According to r2SCAN+D3(BJ), HfV$_{2}$SnS$_{8}$ (hafnium vanadium tin sulfide) (No. 10) (spin-paired calculation) has a D(E) averaged from about 0.4 eV below to about 0.4 eV above E$_{F}$ of 0.628 states/eV per atom and a ΔE with respect to the FM-initialized state of 260.1 meV per V atom.
According to PET-OMat-S+D3(BJ) (machine-learned potential), Bi1 Ga1 Ge1 Se1 (No. 156) has an atomic volume of 27.7 A^3/atom.
According to DFT (PBEsol), InBiS$_{2}$ (indium bismuth sulfide) (No. 12) (pressurized to 6 GPa) has a D(E) averaged from about 0.2 eV below to about 0.2 eV above E$_{F}$ of 0.125 states/eV per atom.
At the SevenNet-l3i5+D3(BJ) (machine-learned potential) level, ordered Ga$_{0.625}$Al$_{0.375}$Se$_{0.625}$S$_{0.375}$ (No. 156) (under uniaxial strain of +1.5% in the [1-100] direction) shows a strain energy of 1.208 meV atom⁻¹ and a uniaxial stress (+ tensile, − compressive) of 1.108 GPa.
At the DFT (PBEsol) level, ordered Mg$_{0.5}$Zn$_{0.5}$CN$_{2}$ (No. 166) shows a single-crystal elastic constant C13 of 73.66 GPa, a single-crystal elastic constant C33 of 397.2 GPa, a single-crystal elastic constant C44 of 5.75 GPa and a Voigt-Reuss-Hill Poisson ratio ν$_{VRH}$ of 0.385.
According to SevenNet-l3i5 (machine-learned potential), GdLi2Au3 (P4/mmm) has a single-crystal elastic constant C44 of 27.34 GPa, a Voigt-Reuss-Hill Poisson ratio ν$_{VRH}$ of 0.350, a longitudinal sound speed in the polycrystalline material of 2.735 km s⁻¹, a polycrystalline shear wave velocity of 1.312 km s⁻¹ and an elastic Debye temperature θ$_{D}$ of 165.0 K.
At the DFT (PBEsol) level, intermetallic BaLi$_{4}$Bi$_{2}$ (No. 166) shows a hole effective mass (harmonic mean over directions) of 0.197 m_e.
According to r2SCAN meta-GGA, intermetallic Co$_{3}$NiIn$_{12}$ (No. 38) has a maximum first-shell bond length around cobalt of 2.945 Å.
As measured, C6H13ClN2 (Cmc21) at ambient pressure has a volume of 8.63 Å³/atom (295 K, diffraction). At the r2SCAN+D3(BJ) level, C$_{6}$H$_{13}$ClN$_{2}$ (No. 36) (pressurized to 3 GPa) shows an atomic volume of 7.0 A^3/atom.
At the AK13 level, InGa2Al3As6 (P3m1) (+1.6% uniaxial strain along [11-20]) shows a hole effective mass (harmonic mean over directions) of 0.370 m_e.
At the HSE06+D3 level, C$_{6}$H$_{3}$F$_{3}$ (No. 15) (pressurized to 3 GPa) shows a calculated minimum direct energy gap of 5.519 eV.
According to r2SCAN+SOC, Sc$_{3}$UCo$_{6}$Ge$_{2}$ (scandium uranium cobalt germanide) (No. 156) (+3% (0001) biaxial strain) has an atomic volume of 14.4 A^3/atom.
According to PET-OMat-S (machine-learned potential), intermetallic Hf$_{6}$CrOsRu$_{4}$ (No. 71) (remark: without LO-TO splitting) has a top zone-centre optical mode of 213 1/cm.
According to HSE06 hybrid DFT, intermetallic InBi (No. 187) (under uniaxial strain of -1% in the [0001] direction) (remark: doubtful) has a strain energy of 1.013 meV atom⁻¹.
At the HSE06 hybrid DFT level, FePt2Ni (Pmmm) shows a D(E) averaged from about 0.2 eV below to about 0.2 eV above E$_{F}$ of 0.308 states/eV per atom, a spin polarisation in the vicinity of the Fermi level of -29.57 % and a largest local magnetic moment (spin contribution) of 3.593 Bohr magnetons.
According to GW (G₀W₀@r2SCAN), Ba4Sr3MgSn4 (Pm) has a calculated E$_{gap}$ of 0.50 eV.
At the vdW-DF-C09 level, Au5Al3 (Cmmm) (remark: doubtful: it includes the strain energy of another functional's geometry) shows a formation energy per atom of -0.30 eV atom⁻¹.
At the PET-OMat-S (machine-learned potential) level, intermetallic RhCu$_{7}$ (No. 225) shows a Voigt–Reuss–Hill shear modulus of 52.94 GPa, a modulus of elasticity (Hill average) of 142.6 GPa, a single-crystal elastic constant C11 of 189.3 GPa, a single-crystal elastic constant C12 of 137.5 GPa, a single-crystal elastic constant C44 of 85.09 GPa and a Voigt-Reuss-Hill Poisson ratio ν$_{VRH}$ of 0.346.
At the rev-vdW-DF2 level, ordered W$_{0.25}$Mo$_{0.75}$Se$_{0.75}$Te$_{1.25}$ (No. 156) (+3% (0001) biaxial strain) shows an atomic volume of 24.5 A^3/atom.
At the r2SCAN meta-GGA level, Au3Zn (Immm) shows a calculated E$_{gap}$ of 0.00 eV.
According to DFT (PBEsol), In$_{4}$CuO$_{7}$ (indium copper oxide) (No. 12) has an atomic volume of 13.6 A^3/atom.
According to vdW-DF, intermetallic Ca$_{4}$Co$_{3}$Ir$_{3}$Pb$_{2}$ (No. 166) (+3% (0001) biaxial strain) has a calculated E$_{gap}$ of 0.00 eV.
At the DFT (PBEsol) level, intermetallic FeCo$_{2}$Rh (No. 12) (remark: without LO-TO splitting) shows a top zone-centre optical mode of 274 1/cm.
According to PBEsol+DMFT, intermetallic LaCoIn$_{5}$ (No. 123) has a largest persistent d-electron local moment in the paramagnet of 0.168 Bohr magnetons, a max. d-shell μ$_{inst}$ of 1.414 Bohr magnetons and a QP mass enhancement of 1.206.